Computed values

TiNbC2 (R-3m, no. 166) by DFT (r2SCAN) => volume 10.7 Å³/atom
InGaO3 (R-3, no. 148) by PET-OMat-S (machine-learned potential) => volume 11.6 Å³/atom [experiment: InGaO3 (P63/mmc): volume = 11.42 Å³/atom (diffraction)]